Computed values

Crystal, Space group, System, Functional, Result, experiment
CdHOBr, P6_3mc, -, AM05, calculated smallest direct gap 1.615 eV, -
Au2HPS4, P1, +3% biaxial strain in the (001) plane, hybrid DFT (HSE06), calculated smallest direct gap 3.284 eV, -
Zn3CdSe4, Amm2, -, HISS+SOC, calculated smallest direct gap 2.455 eV, "Zn3CdSe4 (alloy, F-43m): band gap = 2.46 eV (film, 15 K, photoluminescence)"
PbZnSeTe, R3m, -, BEEF-vdW, calculated smallest direct gap 1.261 eV, -
Li2SiS3, Cmc2_1, at 8 GPa, SOGGA11, calculated smallest direct gap 3.384 eV, -
NaBiSSe, R3m, -, hybrid DFT (HSE06), calculated smallest direct gap 2.077 eV, -
LaHgPO, P4/nmm, -, hybrid DFT (HSE06), calculated smallest direct gap 1.009 eV; hole mass (harmonic mean over directions) 0.359 m_e; shear modulus (Hill average) 31.62 GPa; Young's modulus (Hill average) 82.80 GPa; elastic constant C11 164.1 GPa; elastic constant C12 44.61 GPa, -
NaAl2S3I, Cm, -, DFT (PBEsol), calculated smallest direct gap 2.393 eV, -
CdS, P6_3mc, at 6 GPa, DFT (r2SCAN), calculated smallest direct gap 1.737 eV, "CdS (cubic, F-43m) at ambient pressure: band gap = 2.5 eV (direct)"
YSc3O8, Cm, -1.6% biaxial strain in the (010) plane, r2SCAN0, calculated smallest direct gap 6.755 eV, -
In2Ga2AlP5, R3m, -, r2SCAN+D3(BJ)+SOC, calculated smallest direct gap 1.345 eV, -
NaAcSbH, P-6m2, "+2% uniaxial strain along [0001], other dimensions held", TASK, calculated smallest direct gap 1.846 eV, -
CuGa3As2Se2, P-4m2, at 1.5 GPa, hybrid DFT (HSE06), calculated smallest direct gap 1.051 eV, -
B2PSb, R3m, +4.5% biaxial strain in the (0001) plane, WC+SOC, calculated smallest direct gap 0.718 eV, -
SrBiS2Cl, C2/m, -, hybrid DFT (HSE06), calculated smallest direct gap 2.797 eV, -
NaLi2BiBr6, R-3, +0.75% biaxial strain in the (0001) plane, hybrid DFT (HSE06), calculated smallest direct gap 4.309 eV, -
Ca2TaNO3, Cmcm, on the lattice of Sr2TaNO3, DD-r2SCANH, calculated smallest direct gap 2.535 eV, -
wurtzite CdSe, P6_3mc, -, TASK, calculated smallest direct gap 2.039 eV, band gap = 1.74 eV (hexagonal)
SrGaAlTe4, P4/nbm, on the lattice of BaGaAlTe4, DD-r2SCANH+SOC, calculated smallest direct gap 1.883 eV, -
AgScGeO4, I-4, -, hybrid DFT (HSE06), calculated smallest direct gap 3.973 eV, -
delafossite CuAlO2, R-3m, -, DD-RSH-CAM, calculated smallest direct gap 5.303 eV, -
Na2Se5, C2/m, -, hybrid DFT (HSE06), calculated smallest direct gap 1.582 eV; hole mass (harmonic mean over directions) 0.415 m_e, -
In5Al2Sb7, R3m, -, CAM-B3LYP, calculated smallest direct gap 2.816 eV, -
SrPb3Ga4O10, P1, -, DFT (PBEsol), calculated smallest direct gap 1.339 eV, -